ZrNiSi2 (Pmn21) by DFT-PBE → cell parameter a 3.876 angstrom, cell parameter along the b axis 5.719 angstrom, c-axis lattice parameter 5.228 angstrom, ρ 5.905 g/cc, mean nearest-neighbour distance 2.465 angstrom
Al₂LuYO₆ (No. 164), +2% biaxial strain in the (0001) plane by DFT-PBE → cell parameter a 3.487 angstrom, c-axis lattice parameter 11.25 angstrom, ρ 5.801 g/cc, mean nearest-neighbour distance 1.939 angstrom, minimum first-shell coordination distance d_min of O 1.808 angstrom, longest center-to-vertex distance in the O coordination polyhedron 2.013 angstrom
Al₂ZnNi (No. 11) by DFT-PBE → cell parameter a 6.247 angstrom, cell parameter along the b axis 2.924 angstrom, c-axis lattice parameter 6.303 angstrom, ρ 5.150 g/cc, mean nearest-neighbour distance 2.471 angstrom, β (conventional cell) 94.07 deg
SnZn3Ti4O12 (Im-3) by DFT-PBEsol → cell parameter a 7.465 angstrom, ρ 5.576 g/cc, mean nearest-neighbour distance 2.009 angstrom
NbHf₂O₆ (No. 164), +0.75% uniaxial strain along [1-100] by DFT-PBEsol → cell parameter a 3.543 angstrom, c-axis lattice parameter 8.675 angstrom, ρ 9.663 g/cc, mean nearest-neighbour distance 2.157 angstrom, minimum first-shell coordination distance d_min of Nb 2.150 angstrom, longest center-to-vertex distance in the Nb coordination polyhedron 2.160 angstrom
SiO2 (P6322), +0.75% biaxial strain in the (11-20) plane by DFT-PBE → cell parameter a 5.128 angstrom, c-axis lattice parameter 8.693 angstrom, ρ 2.025 g/cc, mean nearest-neighbour distance 1.624 angstrom, minimum first-shell coordination distance d_min of Si 1.622 angstrom, longest center-to-vertex distance in the Si coordination polyhedron 1.626 angstrom; vs experimental value: unstrained SiO2 (hexagonal): density 2650 kg/m³ (298 K); unstrained SiO2 (β-tridymite (intermediate), P6322): a = 5.01 Å
HfSi₂N₄ (No. 6), -1% uniaxial strain along [010] by DFT (LDA) → cell parameter a 7.707 angstrom, cell parameter along the b axis 3.013 angstrom, c-axis lattice parameter 7.779 angstrom, ρ 5.857 g/cc, mean nearest-neighbour distance 1.778 angstrom, minimum first-shell coordination distance d_min of Si 1.699 angstrom
SnTiS₃Se (No. 156) by PBE+D3(BJ) → cell parameter a 3.555 angstrom, c-axis lattice parameter 11.69 angstrom, ρ 4.438 g/cc, mean nearest-neighbour distance 2.516 angstrom
NiPdPt₂Co₂ (No. 12), +0.5% biaxial strain in the (001) plane by DFT-PBE → cell parameter a 8.325 angstrom, cell parameter along the b axis 3.833 angstrom, c-axis lattice parameter 5.287 angstrom, ρ 13.85 g/cc, mean nearest-neighbour distance 2.631 angstrom, minimum first-shell coordination distance d_min of Pt 2.627 angstrom
WSe₂, two-dimensional crystal, +1.5% uniaxial strain in its plane, at right angles to a shortest lattice vector by DFT-PBEsol → cell parameter a 3.236 angstrom, cell parameter along the b axis 5.965 angstrom, mean nearest-neighbour distance 2.535 angstrom, vertical height h between the lowest and highest atoms 3.755 angstrom, minimum first-shell coordination distance d_min of W 2.503 angstrom, longest center-to-vertex distance in the W coordination polyhedron 2.785 angstrom
Mo₂ReTaP₄ (No. 25) by DFT-PBE → cell parameter a 3.198 angstrom, cell parameter along the b axis 3.255 angstrom, c-axis lattice parameter 11.37 angstrom, ρ 9.586 g/cc, mean nearest-neighbour distance 2.466 angstrom, minimum first-shell coordination distance d_min of P 2.456 angstrom
MoTi₂N₃ (No. 139), at 4 GPa by DFT-PBEsol → cell parameter a 2.983 angstrom, c-axis lattice parameter 12.65 angstrom, ρ 6.892 g/cc, mean nearest-neighbour distance 2.090 angstrom, minimum first-shell coordination distance d_min of N 2.085 angstrom, longest center-to-vertex distance in the N coordination polyhedron 2.150 angstrom
Al₂NiTa (No. 119), +1% uniaxial strain along [110] by DFT (LDA) → cell parameter a 3.762 angstrom, c-axis lattice parameter 7.937 angstrom, ρ 8.680 g/cc, mean nearest-neighbour distance 2.648 angstrom, minimum first-shell coordination distance d_min of Ni 2.648 angstrom, longest center-to-vertex distance in the Ni coordination polyhedron 2.734 angstrom
PbZrBa₂O₆ (No. 123), +0.5% biaxial strain in the (110) plane by DFT-PBE → cell parameter a 6.039 angstrom, c-axis lattice parameter 4.309 angstrom, ρ 7.070 g/cc, mean nearest-neighbour distance 2.293 angstrom, minimum first-shell coordination distance d_min of O 2.080 angstrom, longest center-to-vertex distance in the O coordination polyhedron 2.194 angstrom
ceria (CeO2) (Fm-3m) by DFT-PBE → cell parameter a 5.470 angstrom, ρ 6.984 g/cc, mean nearest-neighbour distance 2.369 angstrom, minimum first-shell coordination distance d_min of O 2.369 angstrom, longest center-to-vertex distance in the O coordination polyhedron 2.369 angstrom; vs experimental value: a = 5.409 Å (polycrystal, Powder X-ray diffraction), density 7.13 g/cm³ (298 K)
ZrWO5 (I4mm) by DFT-PBE → cell parameter a 5.343 angstrom, c-axis lattice parameter 9.766 angstrom, ρ 4.229 g/cc, mean nearest-neighbour distance 1.884 angstrom
TaSiC₂ (No. 156), -0.5% biaxial strain in the (0001) plane by DFT-PBE → cell parameter a 3.205 angstrom, c-axis lattice parameter 16.61 angstrom, ρ 7.855 g/cc, mean nearest-neighbour distance 1.967 angstrom, minimum first-shell coordination distance d_min of Ta 2.044 angstrom, longest center-to-vertex distance in the Ta coordination polyhedron 2.169 angstrom
zinc-blende GaN (No. 216), +0.5% uniaxial strain along [111] by DFT-PBEsol → cell parameter a 4.501 angstrom, ρ 6.098 g/cc, mean nearest-neighbour distance 1.948 angstrom, minimum first-shell coordination distance d_min of Ga 1.948 angstrom, longest center-to-vertex distance in the Ga coordination polyhedron 1.952 angstrom, average lateral strain -0.087 %; vs experimental value: unstrained GaN (zincblende, F-43m): a = 4.504 Å, density 6.095 g/cm³
In₃Co (No. 136), -0.75% biaxial strain in the (001) plane by DFT-PBEsol → cell parameter a 6.719 angstrom, c-axis lattice parameter 7.057 angstrom, ρ 8.411 g/cc, mean nearest-neighbour distance 2.574 angstrom, minimum first-shell coordination distance d_min of Co 2.559 angstrom, longest center-to-vertex distance in the Co coordination polyhedron 2.845 angstrom; vs experimental value: unstrained In3Co (P42/mnm): a = 6.829, c = 7.094 Å (diffraction)
BiInS₂ (No. 156), at 1.5 GPa by rev-vdW-DF2 → cell parameter a 4.592 angstrom, c-axis lattice parameter 7.514 angstrom, ρ 4.694 g/cc, mean nearest-neighbour distance 2.666 angstrom, minimum first-shell coordination distance d_min of S 2.526 angstrom, longest center-to-vertex distance in the S coordination polyhedron 2.729 angstrom
Ba2LaIrO6 (R-3) by DFT-PBE → cell parameter a 6.135 angstrom, c-axis lattice parameter 14.82 angstrom, ρ 7.237 g/cc, mean nearest-neighbour distance 2.193 angstrom, minimum first-shell coordination distance d_min of O 1.987 angstrom, longest center-to-vertex distance in the O coordination polyhedron 1.987 angstrom
TlBiMo2O6 (Pmm2), -3% biaxial strain in the (100) plane by r2SCAN+rVV10 → cell parameter a 4.248 angstrom, cell parameter along the b axis 7.809 angstrom, c-axis lattice parameter 3.791 angstrom, ρ 9.259 g/cc, mean nearest-neighbour distance 2.077 angstrom, minimum first-shell coordination distance d_min of O 1.881 angstrom
ordered Mg₀.₄Zn₀.₆O (No. 160), at 4.5 GPa by DFT-PBEsol → cell parameter a 3.200 angstrom, c-axis lattice parameter 38.88 angstrom, ρ 4.692 g/cc, mean nearest-neighbour distance 1.950 angstrom, minimum first-shell coordination distance d_min of Zn 1.952 angstrom, longest center-to-vertex distance in the Zn coordination polyhedron 1.965 angstrom
Sr2ZrHfO6 (Amm2), at 6 GPa by DFT-PBE → cell parameter a 8.214 angstrom, cell parameter along the b axis 5.807 angstrom, c-axis lattice parameter 5.818 angstrom, ρ 6.473 g/cc, mean nearest-neighbour distance 2.181 angstrom, minimum first-shell coordination distance d_min of O 2.033 angstrom